Computed values

## zinc blende SeZn in F4̄3m, uniaxially strained by -1.5% along [001]
r2SCAN+D3(BJ)-ATM results
remark: without LO-TO splitting
maximum zone-center phonon frequency (no LO-TO splitting): 210 cm⁻¹
measured: unstrained SeZn (zincblende, F-43m): highest zone-centre phonon = 207 cm⁻¹ (Raman scattering)